Calculated properties

ordered MgTe$_{0.2}$Se$_{0.8}$ (I-4m2, #119), 300 K by r²SCAN+rVV10 -> lattice component of thermal conductivity (κ$_l$) 11 W/(m·K), k$_L$ (no isotope scattering) 12 W/(m·K), lattice thermal conductivity of a polycrystal with 100 nm grains 6.1 W/(m·K), lattice thermal diffusivity (D$_{lat}$) 8.2 mm²/s, volumetric heat capacity at constant volume 1.40 MJ/(m³ K), heat-capacity-weighted mean anharmonic linewidth relative to frequency (%) 0.74
ScInB$_2$O$_6$ (R-3, #148), 300 K by r²SCAN -> lattice component of thermal conductivity (κ$_l$) 14 W/(m·K), k$_L$ (no isotope scattering) 14 W/(m·K), lattice thermal conductivity of a polycrystal with 100 nm grains 8.1 W/(m·K), lattice thermal diffusivity (D$_{lat}$) 5.5 mm²/s, volumetric heat capacity at constant volume 2.55 MJ/(m³ K), heat-capacity-weighted mean anharmonic linewidth relative to frequency (%) 1.1
chalcopyrite In$_{0.5}$Ga$_{0.5}$Sb, 300 K by r²SCAN+rVV10 -> phonon thermal conductivity along the a axis 14 W/(m·K), κ$_{lat}$ (b axis) 14 W/(m·K), lattice thermal conductivity κ$_l$ in the c direction 13 W/(m·K); vs experiment: In0.5Ga0.5Sb (alloy, F-43m): thermal conductivity = 0.053 W/(cm K) (polycrystal, 300 K)
Tm2Ge2O7 (P41212), at 600 K by r²SCAN -> lattice component of thermal conductivity (κ$_l$) 2.5 W/(m·K), k$_L$ (no isotope scattering) 2.5 W/(m·K), lattice thermal conductivity of a polycrystal with 100 nm grains 2.0 W/(m·K), lattice thermal diffusivity (D$_{lat}$) 0.82 mm²/s, volumetric heat capacity at constant volume 3.00 MJ/(m³ K), heat-capacity-weighted mean anharmonic linewidth relative to frequency (%) 4.3
Y3Au3Bi4 (I-43d), at 300 K by r²SCAN+rVV10 -> lattice component of thermal conductivity (κ$_l$) 1.2 W/(m·K), k$_L$ (no isotope scattering) 1.2 W/(m·K), lattice thermal conductivity of a polycrystal with 100 nm grains 0.80 W/(m·K), lattice thermal diffusivity (D$_{lat}$) 0.78 mm²/s, volumetric heat capacity at constant volume 1.59 MJ/(m³ K), heat-capacity-weighted mean anharmonic linewidth relative to frequency (%) 2.0
Co$_2$Si (Pnma, #62), 300 K by r²SCAN (remark: metallic, and in good metals electrons carry most of the heat; the lattice part leaves out scattering by electrons, so may be too high) -> lattice component of thermal conductivity (κ$_l$) 9.0 W/(m·K), k$_L$ (no isotope scattering) 9.0 W/(m·K), lattice thermal conductivity of a polycrystal with 100 nm grains 6.5 W/(m·K), lattice thermal diffusivity (D$_{lat}$) 2.6 mm²/s, volumetric heat capacity at constant volume 3.46 MJ/(m³ K), heat-capacity-weighted mean anharmonic linewidth relative to frequency (%) 1.3
AlScSr$_2$O$_5$ (Cmc2$_1$, #36), 600 K by r²SCAN -> lattice component of thermal conductivity (κ$_l$) 2.7 W/(m·K), k$_L$ (no isotope scattering) 2.7 W/(m·K), lattice thermal conductivity of a polycrystal with 100 nm grains 2.3 W/(m·K), lattice thermal diffusivity (D$_{lat}$) 0.94 mm²/s, volumetric heat capacity at constant volume 2.86 MJ/(m³ K), heat-capacity-weighted mean anharmonic linewidth relative to frequency (%) 4.6
InCoSr$_2$O$_5$ (Cmc2$_1$, #36), 600 K by r²SCAN+U -> phonon thermal conductivity along the a axis 2.4 W/(m·K), κ$_{lat}$ (b axis) 1.4 W/(m·K), lattice thermal conductivity κ$_l$ in the c direction 1.4 W/(m·K)
Rh$_3$FeZn$_2$O$_8$ (R-3m, #166), 600 K by r²SCAN+U -> lattice component of thermal conductivity (κ$_l$) 14 W/(m·K), k$_L$ (no isotope scattering) 14 W/(m·K), lattice thermal conductivity of a polycrystal with 100 nm grains 8.1 W/(m·K), lattice thermal diffusivity (D$_{lat}$) 4.0 mm²/s, volumetric heat capacity at constant volume 3.50 MJ/(m³ K), heat-capacity-weighted mean anharmonic linewidth relative to frequency (%) 1.7
CoNa3O2 (P42/mnm), at 300 K by r²SCAN -> phonon thermal conductivity along the a axis 2.1 W/(m·K), κ$_{lat}$ (b axis) 2.1 W/(m·K), lattice thermal conductivity κ$_l$ in the c direction 2.4 W/(m·K)
LaBN$_2$ (P-1, #2), 300 K by r²SCAN -> phonon thermal conductivity along the a axis 3.8 W/(m·K), κ$_{lat}$ (b axis) 3.3 W/(m·K), lattice thermal conductivity κ$_l$ in the c direction 4.3 W/(m·K)
V2Fe3Ge2 (R3m), at 600 K by r²SCAN -> phonon thermal conductivity along the a axis 9.3 W/(m·K), κ$_{lat}$ (b axis) 9.3 W/(m·K), lattice thermal conductivity κ$_l$ in the c direction 8.2 W/(m·K)
CrFeTeO$_6$ (P4$_2$nm, #102), 300 K by r²SCAN+U -> phonon thermal conductivity along the a axis 24 W/(m·K), κ$_{lat}$ (b axis) 24 W/(m·K), lattice thermal conductivity κ$_l$ in the c direction 27 W/(m·K)
Y2Ti4O11 (C2/c), at 300 K by r²SCAN -> phonon thermal conductivity along the a axis 1.9 W/(m·K), κ$_{lat}$ (b axis) 3.0 W/(m·K), lattice thermal conductivity κ$_l$ in the c direction 2.4 W/(m·K)
RuCoBi$_2$O$_8$ (Cmmm, #65), 600 K by r²SCAN+U -> lattice component of thermal conductivity (κ$_l$) 5.6 W/(m·K), k$_L$ (no isotope scattering) 5.6 W/(m·K), lattice thermal conductivity of a polycrystal with 100 nm grains 4.2 W/(m·K), lattice thermal diffusivity (D$_{lat}$) 1.8 mm²/s, volumetric heat capacity at constant volume 3.16 MJ/(m³ K), heat-capacity-weighted mean anharmonic linewidth relative to frequency (%) 4.1
FeGaF6 (R-3), at 600 K by r²SCAN+U -> lattice component of thermal conductivity (κ$_l$) 4.2 W/(m·K), k$_L$ (no isotope scattering) 4.2 W/(m·K), lattice thermal conductivity of a polycrystal with 100 nm grains 3.7 W/(m·K), lattice thermal diffusivity (D$_{lat}$) 1.3 mm²/s, volumetric heat capacity at constant volume 3.25 MJ/(m³ K), heat-capacity-weighted mean anharmonic linewidth relative to frequency (%) 5.2
ZnSr$_2$Ge$_2$O$_7$ (P-42$_1$m, #113), 300 K by r²SCAN -> phonon thermal conductivity along the a axis 1.3 W/(m·K), κ$_{lat}$ (b axis) 1.3 W/(m·K), lattice thermal conductivity κ$_l$ in the c direction 0.97 W/(m·K)
Lu2Si2O7 (C2/m), at 300 K by r²SCAN -> phonon thermal conductivity along the a axis 11 W/(m·K), κ$_{lat}$ (b axis) 7.1 W/(m·K), lattice thermal conductivity κ$_l$ in the c direction 9.2 W/(m·K); vs experiment: thermal conductivity = 4.4 W/(m K) (295 K)
MgHgS2 (R3m), at 300 K by r²SCAN -> phonon thermal conductivity along the a axis 4.0 W/(m·K), κ$_{lat}$ (b axis) 4.0 W/(m·K), lattice thermal conductivity κ$_l$ in the c direction 1.5 W/(m·K)
matlockite-type BaIF (P4/nmm, #129), 300 K by r²SCAN+rVV10 -> lattice component of thermal conductivity (κ$_l$) 2.2 W/(m·K), k$_L$ (no isotope scattering) 2.2 W/(m·K), lattice thermal conductivity of a polycrystal with 100 nm grains 1.8 W/(m·K), lattice thermal diffusivity (D$_{lat}$) 1.6 mm²/s, volumetric heat capacity at constant volume 1.40 MJ/(m³ K), heat-capacity-weighted mean anharmonic linewidth relative to frequency (%) 2.8
PMCA SnZnCu$_2$S$_4$, 300 K by r²SCAN -> lattice component of thermal conductivity (κ$_l$) 10 W/(m·K), k$_L$ (no isotope scattering) 10 W/(m·K), lattice thermal conductivity of a polycrystal with 100 nm grains 4.2 W/(m·K), lattice thermal diffusivity (D$_{lat}$) 5.2 mm²/s, volumetric heat capacity at constant volume 1.91 MJ/(m³ K), heat-capacity-weighted mean anharmonic linewidth relative to frequency (%) 2.0; vs experiment: SnZnCu2S4 (I-4): thermal conductivity = 4.72 W/(m K) (300 K)
BaCuFeF7 (Cc), at 300 K by r²SCAN+U -> phonon thermal conductivity along the a axis 1.5 W/(m·K), κ$_{lat}$ (b axis) 1.4 W/(m·K), lattice thermal conductivity κ$_l$ in the c direction 1.3 W/(m·K)
Ga$_5$As$_3$Se$_3$ (Pmm2, #25), 600 K by r²SCAN+rVV10 -> phonon thermal conductivity along the a axis 6.4 W/(m·K), κ$_{lat}$ (b axis) 2.9 W/(m·K), lattice thermal conductivity κ$_l$ in the c direction 3.9 W/(m·K)
Sr3SnSe4 (Pmm2), at 300 K by r²SCAN+rVV10 -> phonon thermal conductivity along the a axis 4.0 W/(m·K), κ$_{lat}$ (b axis) 2.0 W/(m·K), lattice thermal conductivity κ$_l$ in the c direction 3.5 W/(m·K)